Simulation summary

crystal & space group & system & method & remark & result & observed \\
\hline
IrRu2HfO8 & Pmmm, #47 & - & DFT-PBEsol & - & N(E) within ~0.4 eV of EF 0.573 states/eV per atom & - \\
Sn2GeSi & R3m & at 0.5 GPa & DFT-PBEsol & - & lowest Γ-point phonon frequency excluding acoustic modes (imaginary reported as negative) 44.68 cm-1 & - \\
GaAl2Cr6MgAs3 & P-6m2, #187 & biaxially strained by +1% in the (0001) plane & DFT-PBE & - & out-of-plane strain normal to (0001) -0.405 % & - \\
beta-silicon nitride & P63/m, #176 & - & PET-MAD-S 1.6 (machine-learned potential) & - & V/N 10.4 Å³ per atom & volume 10.42 Å³/atom (diffraction) \\
Ba2ScNbO6 & P4/mmm & - & DFT-PBEsol & - & V/N 13.8 Å³ per atom & - \\
ZnCdCl4 & - & sheet & r2SCAN+D3(BJ) & doubtful: it includes the strain energy of another functional's geometry & E_f -1.31 eV per atom & - \\
W3ZrHf4C8 & Cm, #8 & biaxially strained by +2.4% in the (001) plane & DFT-PBEsol & - & longest W–neighbour distance in the first coordination sphere 2.353 Å; out-of-plane strain normal to (001) -1.511 % & - \\
Ni5MgO8 & F-43m, #216 & - & PBE+U & - & largest atomic spin magnetic moment 2.000 μB & - \\
MoWTe4 & P21/m, #11 & [010] axis strained uniaxially by -1.2% & PBE+D3(BJ) & - & N(E) within ~0.4 eV of EF 0.341 states/eV per atom; strain energy per atom 1.248 meV/atom; uniaxial stress (tension positive) -1.216 GPa & - \\
Hf2CaBaO6 & Pm, #6 & - & DFT (LDA) & - & hole conductivity effective mass (directional harmonic mean) 1.661 m0 & - \\
ZrHf4Se10 & - & sheet, in-plane strain: +2.4%, biaxial & DFT-r2SCAN & - & CBM depth below vacuum 4.95 eV & - \\
GeSiN2O & Cm & - & DFT-PBEsol & - & V/N 12.8 Å³ per atom & - \\
Pt3Mn & Pm-3m, #221 & same cell size and shape as MnCo3 & SevenNet-0 (machine-learned potential) & - & incompressibility 316 GPa & - \\
Al4P3As & Amm2, #38 & - & PET-OMAD-S (machine-learned potential) & - & GH 40.48 GPa; Young's modulus E in the Hill approximation 103.7 GPa; Poisson's ratio (Hill) 0.280; empirical-model Hv 6.113 GPa; longitudinal wave velocity of the polycrystalline aggregate 6.981 km/s; transverse wave speed cT in a polycrystalline solid 3.857 km/s & - \\
Al3N2P & P3m1, #156 & same cell size and shape as Ga3N2P & r2SCAN+D3(BJ) & - & computed band-gap energy 0.00 eV & - \\
stibiocolumbite (SbNbO4) & - & biaxially strained by +0.5% in the (001) plane & HSE06@PBE & - & computed band-gap energy 4.11 eV & unstrained SbNbO4 (Pna21): band gap 3.1 eV (powder, diffuse reflectance) \\
Li2MnV3O8 & R3m & -0.5% uniaxial strain along [0001] & DFT-PBE & - & mean strain normal to the load axis 0.113 % & - \\
HfZr3O8 & P-4m2, #115 & - & GW (G0W0 from PBE) & - & computed band-gap energy 5.70 eV & - \\
Sn2TiS3Se3 & - & sheet, uniaxially strained by +0.5% along a shortest lattice vector & DFT-PBEsol & - & strain energy per atom 0.132 meV/atom; uniaxial stress (tension positive) 0.265 N/m & - \\
WC-type tungsten mononitride & - & +3% biaxial strain parallel to (0001), zero out-of-plane strain & PET-MAD-S 1.6 (machine-learned potential) & - & strain energy per atom 38.49 meV/atom; mean in-plane stress σ∥ (positive = tensile) 18.60 GPa & - \\
rubidium graphite & P6/mmm, #191 & - & DFT-PBEsol & - & V/N 13.3 Å³ per atom & - \\
MoWS4 & - & sheet, in-plane strain: +2%, biaxial & GFN1-xTB (tight binding) & - & lowest Γ-point phonon frequency excluding acoustic modes (imaginary reported as negative) 111.1 cm-1 & - \\
AlGa2N3 & P3m1, #156 & P3m1 atomic arrangement with 17% mixed pairs & WC & - & computed lowest direct bandgap 2.335 eV & AlGa2N3 (alloy, P63mc): band gap 4.09 eV (film, photoluminescence peak) \\
SnSiO4 & Cmmm, #65 & biaxially strained by +0.75% in the (001) plane & TPSS & - & computed band-gap energy 1.85 eV & - \\
chalcopyrite cadmium silicon arsenide & I-42d, #122 & biaxially strained by +1.5% in the (001) plane & DFT-PBE & - & V/N 25.1 Å³ per atom & - \\
V2Ti3CN4 & R3m, #160 & at a pressure of 6 GPa & DFT-PBEsol & - & V/N 8.9 Å³ per atom & - \\
Si3Ge & P-4m2, #115 & - & DFT-PBE & - & mass per unit volume 3.080 g cm⁻³; average nearest-neighbour interatomic distance 2.386 Å; unit cell dimension a 3.912 Å; c 5.526 Å; average distance from the Ge site to its 4 nearest neighbors 2.414 Å & - \\
molybdenum sulfide selenide & P-3m1, #164 & biaxially strained by -0.8% in the (0001) plane & DFT (LDA) & - & hole conductivity effective mass (directional harmonic mean) 0.836 m0 & - \\
zirconium germanate & Cmmm, #65 & - & DFT (LDA) & - & effective mass of electrons 0.34 m0 & - \\
CsLiTe2 & P63/mmc & at 1.5 GPa & SevenNet-0 (machine-learned potential) & - & V/N 36.6 Å³ per atom & - \\
Ti3VO6 & Pm & +2% uniaxial strain along [010] & PET-OMat-S (machine-learned potential) & doubtful: it relaxed to a cell whose proportions differ from the given one's by over 8% & strain energy per atom 2.741 meV/atom; uniaxial stress (tension positive) 3.890 GPa & - \\
GaB3N2P2 & Cm, #8 & - & GFN1-xTB (tight binding) & - & effective mass of electrons 0.33 m0 & - \\